Experimentally, Ta (Im-3m) at ambient pressure has a volume of 18.06 Å³/atom (diffraction). At the GGA-PBEsol level, body-centered cubic Ta (at 4.5 GPa) shows a volume per atom of 17.3 Å3/atom.
In experiments on HgF2 (Fm-3m) at ambient pressure, the volume is 14.17 Å³/atom (diffraction). At the MACE-MPA-0 (machine-learned potential) level, HgF$_{2}$ (space group No. 225) (at 3 GPa) shows a volume per atom of 14.7 Å3/atom.
According to r²SCAN, Hf$_{2}$Si (space group No. 140) has a volume per atom of 18.5 Å3/atom.
According to r2SCAN+D3(BJ), GaAlO$_{3}$ (space group No. 160) (under biaxial strain of +1% in the (0001) plane) has a volume per atom of 9.8 Å3/atom.
As measured, CuCl (P63mc) has a volume of 21.25 Å³/atom (diffraction). At the GFN1-xTB (tight binding) level, wurtzite CuCl shows a volume per atom of 20.9 Å3/atom.
According to GGA-PBE, Mg$_{4}$H$_{3}$F$_{5}$ (space group No. 44) has a volume per atom of 11.0 Å3/atom.
According to GGA-PBEsol, rock-salt MgSe (space group Fm-3m) has a volume per atom of 20.2 Å3/atom.
According to LDA, orthorhombic Ca$_{2}$Si has a volume per atom of 25.4 Å3/atom.